Simulation summary

| Compound | Space group | Case | experiment | Method | Remark | Result |
|---|---|---|---|---|---|---|
| W2AuAl5 | P4/mmm | at 5 GPa | - | DFT (LDA) | - | density of states N(E) averaged over approximately EF ± 0.2 eV 0.213 states/eV per atom |
| Li2TaNbP2I2 | P-6m2 | - | - | DFT-PBEsol | - | formation energy from the elements -0.49 eV/atom |
| rhombohedral CaCNSb | R3m, no. 160 | - | - | DFT-PBEsol | - | lattice parameter a 4.227 Å; lattice constant c 17.50 Å; theoretical density 3.456 g/cm3; ⟨dNN⟩ 1.742 Å; distance from calcium to the closest atom in its first coordination shell 2.546 Å; first-shell Ca bond distance (max.) 2.546 Å |
| AuIn | Imma | - | - | vdW-DF-C09 | - | density of states N(E) averaged over approximately EF ± 0.2 eV 0.321 states/eV per atom; average electron speed at the Fermi level 10.26 10⁵ m/s |
| trigonal Ca₂PbF₆ | P-3m1, no. 164 | (11-20)-plane biaxial strain: -0.5% | - | SevenNet-0 (machine-learned potential) | - | atomic volume 15.1 Å³/atom |
| cubic BaPbO3 | Pm-3m | - | - | DFT-PBEsol | doubtful | density of states N(E) averaged over approximately EF ± 0.2 eV 0.094 states/eV per atom |
| monoclinic YSc₂Ga₃N₆ | Cm, no. 8 | - | - | DFT-PBE | - | electron effective mass m* 0.44 m0 |
| trigonal CoIr | P-3m1, no. 164 | - | - | LDA (VWN) | - | density of states N(E) averaged over approximately EF ± 0.2 eV 1.006 states/eV per atom; average electron speed at the Fermi level 3.828 10⁵ m/s; spin polarisation of the electronic states near the Fermi level 1.84 %; largest local spin magnetic moment μ_spin 1.546 Bohr magnetons |
| WSeTe | - | ultrathin sheet, isotropic in-plane strain of +1% | - | DFT-PBEsol | - | hole effective mass (harmonic mean over directions) 0.511 m0; strain energy Es 2.347 meV/atom; average in-plane stress σ2D (+ tensile, − compressive) 1.210 N/m |
| tetragonal MgCd₂Mn₃Te₆ | P4/mmm, no. 123 | external pressure of 1 GPa | - | DFT-PBEsol | - | lattice parameter a 4.081 Å; lattice constant c 17.50 Å; theoretical density 6.719 g/cm3; ⟨dNN⟩ 2.877 Å; distance from cadmium to the closest atom in its first coordination shell 2.886 Å; first-shell Cd bond distance (max.) 2.974 Å |
| MnPSe3 | C2/m | on the lattice of MnPS3 | MnPSe3 (R-3): ordered moment = 4.67 μB (for Mn, give or take 0.15, at 15 K, by neutron total scattering, on a powder) | DFT-r2SCAN | - | largest local spin magnetic moment μ_spin 4.245 Bohr magnetons |
| matlockite-type BaFI | - | - | - | DFT-PBE | doubtful | hole effective mass (harmonic mean over directions) 1.003 m0 |
| orthorhombic FePdPt₂ | Pmmm, no. 47 | applied [010]–[100] shear of +1.5% | - | MACE-MPA-0 (machine-learned potential) | - | strain energy Es 1.196 meV/atom; tangential stress 1.715 GPa |
| Pb2HfZrO6 | P4/mmm | - | - | DFT-PBE | - | calculated Eg 2.32 eV |
| hexagonal SrHfO₃ (strontium hafnate) | P6₃/mmc, no. 194 | at the lattice parameters of SrTiO₃ | - | DFT-r2SCAN | - | hole effective mass (harmonic mean over directions) 1.125 m0 |
| monoclinic Hf₃ZrTi₂N₆ | Pm, no. 6 | (001)-plane biaxial strain: -1.5% | - | DFT-PBE | - | atomic volume 10.9 Å³/atom |